Simulation summary

Formula; Symmetry; Case; Functional; Remark; Result; measured
Fr2Cs3RbH6; Cm; -; PBEsol; -; theoretical band gap 1.94 eV; -
ZrSi2C3; Imm2, orthorhombic; at the lattice parameters of TiSi2C3; r2SCAN; without LO-TO splitting; highest Γ-point phonon frequency 879 cm⁻¹; -
SrBa4Te5; R-3m, rhombohedral; -; sX-LDA; -; theoretical smallest valence-to-conduction band gap at the same k-point 2.399 eV; -
monoclinic Ga2S3; -; -; r2SCAN; without LO-TO splitting; highest Γ-point phonon frequency 405 cm⁻¹; highest zone-centre phonon = 411 cm⁻¹ (powder, infrared spectroscopy)
Sc2TeS; P63/mmc, hexagonal; under biaxial strain of -3.6% in the (0001) plane; PBEsol; -; "average DOS within approximately ±0.2 eV of the Fermi level 0.267 states/eV per atom; strain energy per atom 25.00 meV/atom; half-trace of the in-plane stress tensor (compression negative) -5.674 GPa"; -
InGaTe2; I4/mcm; -1.5% uniaxial strain along [100]; r2SCAN; -; volume per atom 30.5 Å^3/atom; -
CuV2C; R-3m, rhombohedral; -; HSE06; -; theoretical band gap 0.00 eV; -
InZnF6; R-3, rhombohedral; -; HSE06; -; theoretical band gap 0.00 eV; -
Sn3TiC4; P3m1, trigonal; -; PET-MAD-S 1.6 (machine-learned potential); -; volume per atom 15.3 Å^3/atom; -
Pt2CoFe; P4/mmm, tetragonal; -; HSE06; -; net spin moment 1.62 μ_B/atom; -
Al4PAsSb2; R3m; -; optB88-vdW; doubtful: it includes the strain energy of another functional's geometry; formation energy from the elements -0.39 eV/atom; -
Ta2CuSb3; P-4m2, tetragonal; at the lattice parameters of CuZr2Sb3; HSE06; without LO-TO splitting; highest Γ-point phonon frequency 158 cm⁻¹; -